First-principles data

We ran PET-OMat-S (machine-learned potential) on Co4NiSi10 in C2/m and found that its K0 is 164 GPa.
When alpha-CsCl (biaxial ε∥ = -1%, (111) plane) is calculated with PW91, the volume per atom is 36.3 Å3/atom. As measured, unstrained CsCl (Pm-3m) has a volume of 34.84 Å³/atom (diffraction).
When Fe2CoAu in P4/mmm is calculated with PBEsol, the magnetic moment per atom is 1.83 μB per atom.
When thortveitite-type Y2Si2O7 (uniaxially strained by +1.5% along [010]) is calculated with MACE-MPA-0 (machine-learned potential), the lowest q = 0 optical phonon frequency ν_opt (minus sign if imaginary) is 110.7 cm-1.
When a freestanding sheet of InSe (biaxially strained in plane by +1.2%) is calculated with rSCAN, the electron affinity (EA) is 4.62 eV.
We ran PET-OMAD-S (machine-learned potential) on WHf2SnS8 in C2/m and found that its isotropic shear modulus μ (Hill approximation) is 23.50 GPa and its VRH-averaged elastic modulus E is 56.72 GPa.
When ordered In0.5Al0.5P0.5As0.5 in Pmm2 (biaxial ε∥ = +1.5%, (001) plane) is calculated with HSE06@PBE, the calculated smallest valence-to-conduction band gap at the same k-point is 1.780 eV.
When WMo6 in Fmmm (biaxial ε∥ = +2.25%, (001) plane) is calculated with EAM (force field), the elastic strain energy is 21.45 meV atom⁻¹ and the mean in-plane stress (negative in compression) is 9.325 GPa.
When ZrPtS4 in C2/m is calculated with PBE (remark: doubtful: it includes the strain energy of another functional's geometry), the E_form is -0.84 eV per atom.
When ordered Al0.25In0.75P in P-43m is calculated with PET-OMat-S (machine-learned potential), the isotropic shear modulus μ (Hill approximation) is 33.86 GPa, the VRH-averaged elastic modulus E is 86.52 GPa, the elastic stiffness coefficient c11 is 94.49 GPa, the elastic stiffness coefficient c12 is 50.02 GPa, the elastic stiffness coefficient c44 is 44.89 GPa and the Poisson's ratio from the Hill-averaged bulk and shear moduli is 0.278.
We ran r2SCAN on ordered In0.5Ga0.5Te in I4/mcm (under a pressure of 4 GPa, starting symmetry I4/mcm) and found that its density is 6.678 g/cm^3, its mean nearest-neighbor separation is 2.800 Å and its closest interatomic contact involving gallium is 2.628 Å.
When CdPbTeSe in P-6m2 is calculated with rev-vdW-DF2, the density of states within about 0.2 eV of the Fermi energy is 0.062 states/eV per atom.
We ran MACE-MPA-0 (machine-learned potential) on MoMn6Co in P-6m2 and found that its isotropic shear modulus μ (Hill approximation) is 45.74 GPa, its VRH-averaged elastic modulus E is 124.2 GPa, its elastic stiffness coefficient c11 is 219.1 GPa, its elastic stiffness coefficient c12 is 145.4 GPa, its elastic stiffness coefficient c13 is 71.42 GPa and its elastic stiffness coefficient c33 is 291.6 GPa.
When delta-AuSn in P6_3/mmc (biaxial ε∥ = +2%, (10-10) plane) is calculated with PBE, the calculated electronic band gap is 0.00 eV. As measured, unstrained AuSn (B8_1, P63/mmc) has a band gap of 0 eV (a metal, no gap).
When V2Mn2AlB3 in P63/mmc is calculated with PBE, the volume per atom is 10.7 Å3/atom.
We ran PBE on W and found that its volume per atom is 16.1 Å3/atom. As measured, it has a volume of 15.85 Å³/atom (diffraction).
We ran vdW-DF-C09 on ordered WS1.5Se0.5 in P-3m1 (biaxial ε∥ = +1.2%, (0001) plane) and found that its calculated electronic band gap is 0.68 eV.
When γ-TiCu (+1.5% strain along the [110] axis, no transverse cell relaxation) is calculated with PBEsol (remark: doubtful), the axial stress under uniaxial loading (tensile positive) is 3.623 GPa.
We ran PBE+D3(BJ) on ordered W0.5Mo0.5SSe in Pm (remark: doubtful) and found that its electron band mass is 0.55 m_0.
We ran PET-OMAD-S (machine-learned potential) on Nb3B4 in Immm (biaxial ε∥ = -2%, (001) plane) and found that its volume per atom is 10.0 Å3/atom. In experiments on unstrained Nb3B4 (Immm), the volume is 10.97 Å³/atom (diffraction).
We ran LDA on MnTe2 in Pa-3 and found that its magnetic moment per atom is 0.36 μB per atom.
We ran PBE on HfCu in P-6m2 (at the lattice parameters of TiCu) and found that its density of states within about 0.2 eV of the Fermi energy is 0.920 states/eV per atom and its ⟨vF⟩ is 3.736 10⁵ m/s.
When Si2GeSn in Pm is calculated with PBE (remark: without LO-TO splitting), the highest-frequency Γ mode without LO–TO splitting is 438 cm-1.
We ran LDA on TaC in P63/mmc and found that its lowest q = 0 optical phonon frequency ν_opt (minus sign if imaginary) is 179.2 cm-1.